Calculated properties

Compound  Symmetry  System  observed  Theory  Remark  Result
ferroelectric lithium metatantalate  R3c  (11-20) face, film thickness 7.8 Å  -  LDA  doubtful: it includes the strain energy of another functional's geometry  surface energy per unit area 1.75 J/m²
trisodium antimonate  P-43n  phosphorus at the antimony position (P_Sb), substituted fraction x = 1/4  -  r²SCAN+rVV10  doubtful: it includes the strain energy of another functional's geometry  substitution energy E_sub -4.82 eV
dimanganese arsenide  -  slab cut parallel to the (100) plane, slab thickness of about 7 Å  -  GGA-PBEsol  -  net magnetization 1.73 μB per atom
yttrium monochloride  R-3m  isolated sheet, 2-layer slab  -  GGA-PBEsol  -  DOS within ~0.2 eV of EF 1.777 states/eV per atom
indium(II) selenide  R3m  isolated sheet, 3-layer slab  InSe (layered, R3m): electron affinity 4.45 eV (few layers)  r²SCAN+D4  -  E_vac − E_CBM 4.52 eV
Zr3Te2S  R32  neutral Te vacancy, 24-atom cell, from the pure elements  -  GGA-PBEsol  doubtful: it includes the strain energy of another functional's geometry  ΔEf 4.23 eV
cuprite (red copper oxide)  -  (111) face, film thickness 4.9 Å  -  GGA-PBE  doubtful: it includes the strain energy of another functional's geometry  surface energy per unit area 0.69 J/m²
Cs2F6FeTl  Fm-3m  -  -  GGA-PBE  -  volume 20.7 Å³/atom
Cd2Mg3Te6Zn  P31m  -  -  GGA-PBEsol  -  crystallographic density Dx 4.778 g/cc; mean nearest-neighbour distance 2.724 Å; lattice parameter along the a axis 7.826 Å; c-axis length 7.396 Å; average nearest-neighbor distance around Zn (CN = 4) 2.641 Å; average nearest-neighbor distance around Cd (CN = 4) 2.824 Å
NbSc  P-6m2  -  -  GGA-PBE  -  ΔEf 0.20 eV per atom
ordered AlSb0.25As0.5P0.25  P-42m  -  -  HSE06@PBE  -  calculated E_gap 1.26 eV
Hf5N6Nb  C2/m  (100) face, film thickness 4.7 Å  -  GGA-PBEsol  -  mean nearest-neighbour distance 2.166 Å; separation of the film's two opposite outermost atomic planes 3.020 Å; closest atom–atom distance 2.128 Å
MnP-type platinum monosilicide  -  (001) face, film thickness 9.0 Å  -  GGA-PBE  -  surface energy per unit area 1.44 J/m²
zinc-blende GaAs  F-43m  (110) surface, 10.0 Å film  electron affinity 4.07 eV (single crystal, (110) face, photoelectric threshold minus gap)  GGA-PBEsol  -  E_vac − E_CBM 4.26 eV
Mo2W  I4/mmm  (110) face, film thickness 6.7 Å  -  optB88-vdW  doubtful: it includes the strain energy of another functional's geometry  surface energy per unit area 3.25 J/m²
Ga2AlP2As  Cm  -  -  GGA-PBEsol  -  lattice parameter along the a axis 12.94 Å; cell parameter along the b axis 3.907 Å; c-axis length 5.515 Å